crystal, space group, case, method, result, lab value
lacunar spinel GaNb4S8, -, -, r2SCAN, cell length a 10.03 angstrom; mass density 4.595 g/cm3; ⟨dNN⟩ 2.366 angstrom, a = 10.02 Å (X-ray diffraction)
WCoCa2O6, "P21/c, monoclinic", nonmagnetic calculation, r2SCAN, cell length a 5.346 angstrom; cell parameter along the b axis 5.468 angstrom; cell length c 9.266 angstrom; mass density 6.263 g/cm3; ⟨dNN⟩ 2.019 angstrom, "WCoCa2O6 (P21/c): a = 5.425 Å (powder diffraction, on the paper's own axes)"
RuTl2Cl2Br4, "C2/m, monoclinic", "(010) biaxial strain, ε = -1.5%", r2SCAN, cell length a 11.78 angstrom; cell parameter along the b axis 7.535 angstrom; cell length c 7.434 angstrom; mass density 5.794 g/cm3; ⟨dNN⟩ 2.622 angstrom; shortest bond length from Ru to its first coordination sphere 2.291 angstrom, -
stannite copper cadmium germanium selenide, "I-42m, tetragonal", +2.4% axial strain in the [110] direction, r2SCAN, cell length a 5.849 angstrom; cell length c 10.90 angstrom; mass density 5.595 g/cm3; ⟨dNN⟩ 2.443 angstrom; shortest bond length from Cu to its first coordination sphere 2.413 angstrom; maximum first-shell bond length around copper 2.425 angstrom, "unstrained Cu2CdGeSe4 (stannite, I-42m): density = 5.707 g/cm³ (300 K, X-ray); unstrained Cu2CdGeSe4 (α, stannite type, I-42m): a = 5.748, c = 11.053 Å"
CoNi4Al5, P3m1, -3.6% biaxial strain in the (0001) plane, PBEsol, cell length a 2.614 angstrom; cell length c 20.07 angstrom; mass density 5.994 g/cm3; ⟨dNN⟩ 2.422 angstrom; shortest bond length from Al to its first coordination sphere 2.406 angstrom; maximum first-shell bond length around aluminum 2.814 angstrom, -
Mg3WN4, C2/m, -0.5% biaxial strain in the (001) plane, HSE06, cell length a 8.870 angstrom; cell parameter along the b axis 7.087 angstrom; cell length c 6.105 angstrom; mass density 5.414 g/cm3; ⟨dNN⟩ 1.956 angstrom; shortest bond length from W to its first coordination sphere 1.870 angstrom, -
Sn8Au2Pd3Co, "Pm, monoclinic", -, r2SCAN, cell length a 7.501 angstrom; cell parameter along the b axis 4.311 angstrom; cell length c 9.531 angstrom; mass density 9.607 g/cm3; ⟨dNN⟩ 2.691 angstrom; β (conventional cell) 105.1 °, -
Sn4PdRhBa2, "Amm2, orthorhombic", under an applied pressure of 6 GPa, r2SCAN, cell length a 7.547 angstrom; cell parameter along the b axis 4.353 angstrom; cell length c 12.15 angstrom; mass density 7.977 g/cm3; ⟨dNN⟩ 2.848 angstrom; shortest bond length from Sn to its first coordination sphere 2.700 angstrom, -
GeBi2S2Te2, "Imm2, orthorhombic", under an applied pressure of 6 GPa, r2SCAN, cell length a 5.581 angstrom; cell parameter along the b axis 5.933 angstrom; cell length c 11.35 angstrom; mass density 7.158 g/cm3; ⟨dNN⟩ 2.641 angstrom; shortest bond length from Te to its first coordination sphere 2.833 angstrom, -
ordered In0.5Ga0.5Sb, "P3m1, trigonal", -, r2SCAN, cell length a 4.473 angstrom; cell length c 7.399 angstrom; mass density 5.546 g/cm3; ⟨dNN⟩ 2.710 angstrom, -
AgNCO, Pm, -, rev-vdW-DF2, cell length a 3.357 angstrom; cell parameter along the b axis 6.039 angstrom; cell length c 5.633 angstrom; mass density 4.539 g/cm3; ⟨dNN⟩ 1.460 angstrom; β (conventional cell) 106.2 °, -
ZnCuAs, "P63mc, hexagonal", "(11-20) biaxial strain, ε = -1.5%", r2SCAN, cell length a 4.115 angstrom; cell length c 7.036 angstrom; mass density 6.476 g/cm3; ⟨dNN⟩ 2.402 angstrom; shortest bond length from As to its first coordination sphere 2.398 angstrom; maximum first-shell bond length around arsenic 2.665 angstrom, -